DFT results

Crystal, Symmetry, System, Functional, Remark, Result, measured
NbS2, R-3m, at 1 GPa, HSE06+D3(BJ), without LO-TO splitting, maximum zone-center phonon frequency (no LO-TO splitting) 437 cm-1, "NbS2 (3-layer polytype, R3m) at ambient pressure: highest zone-centre phonon = 450 cm⁻¹ (Raman spectroscopy)"
Al2B6N5P3, P3m1, -3% biaxial strain in the (0001) plane, r²SCAN, -, lowest optical-branch frequency at the BZ center (negative for an imaginary mode) 90.69 cm-1, -
AgCuHgPbSe4, I-4, -, GGA-PBEsol, -, elastic constant C33 62.48 GPa; elastic constant C44 21.01 GPa; VRH Poisson's ratio 0.382; longitudinal sound speed in the polycrystalline material 3.243 km s⁻¹; shear sound speed (polycrystalline) 1.417 km s⁻¹; Debye temperature derived from elastic moduli 159.8 K, -
LaRuSn, P4/nmm, -, BEEF-vdW, -, DOS within ~0.2 eV of E_F 1.024 states/eV per atom, -